Computed values

compound & space group & system & lab value & theory & result \\
\hline
GaInO3 & R32 & - & - & PBEsol & heat of formation -1.77 eV atom⁻¹ \\
TiCu & P-6m2, hexagonal & ε$_{biax}$ = -0.8% in the (0001) plane & unstrained TiCu (P4/mmm): volume = 14.08 Å³/atom (diffraction) & MACE-MPA-0 (machine-learned potential) & average volume per atom 14.4 Å³/atom \\
ordered Mg$_{0.5}$Zn$_{0.5}$O & R3m, rhombohedral & - & - & LDA & average volume per atom 11.3 Å³/atom \\
lanthanum hexaboride & Pm-3m, cubic & ε$_{biax}$ = -1.5% in the (001) plane & - & MS2 & density of states within about 0.2 eV of the Fermi energy 0.122 states/eV per atom \\
cinnabar-type HgSe & P3221 & - & HgSe (tiemannite, F-43m): density = 8.239 g/cm³ (calculated from X-ray cell) & PBE+D3(BJ) & crystallographic density D$_{x}$ 8.986 g/cm^3; ⟨d$_{NN}$⟩ 2.554 Å; a 4.280 Å; unit cell dimension c 9.769 Å; shortest Hg nearest-neighbor distance 2.554 Å \\
CTiO$_{4}$ & I4$_{1}$/amd, tetragonal & - & - & MACE-MPA-0 (machine-learned potential) & lowest optical phonon frequency at Γ (imaginary shown as negative) 124.0 cm^-1 \\
LiMgPt$_{4}$ & P-6, hexagonal & - & - & PBE & density of states within about 0.2 eV of the Fermi energy 0.488 states/eV per atom \\
ordered ZnS$_{0.5}$Se$_{0.5}$ & P-4m2, tetragonal & ε$_{biax}$ = +0.5% in the (001) plane & - & PBE & average volume per atom 21.9 Å³/atom \\